Sr2NF [#166] by DFT (PBE) → cell volume per atom 19 Å³/atom
SnSi3Ge4 [Amm2], +2.4% uniaxial strain along [010] by MACE-MPA-0 (machine-learned potential) → cell volume per atom 24 Å³/atom
BaSrTi2O6 [Amm2], +1.5% uniaxial strain along [001] by rigid-ion Morse (force field) (remark: doubtful) → cell volume per atom 13 Å³/atom
SiO2 [#181], under biaxial strain of -0.8% in the (0001) plane by PET-OMAD-S (machine-learned potential) → cell volume per atom 14 Å³/atom; vs measured: unstrained SiO2 (P6222): volume 13.23 Å³/atom (diffraction)
Nb4TiCN4 [#160] by PET-OMat-S (machine-learned potential) → cell volume per atom 11 Å³/atom
zincblende GaAs [#216] by SCAN → cell volume per atom 23 Å³/atom; vs measured: volume 22.59 Å³/atom (diffraction)
InBSb2 [#156] by r2SCAN+SOC → cell volume per atom 26 Å³/atom
ordered In0.75Ga0.25 [#65], P = 1 GPa by DFT-LDA → cell volume per atom 23 Å³/atom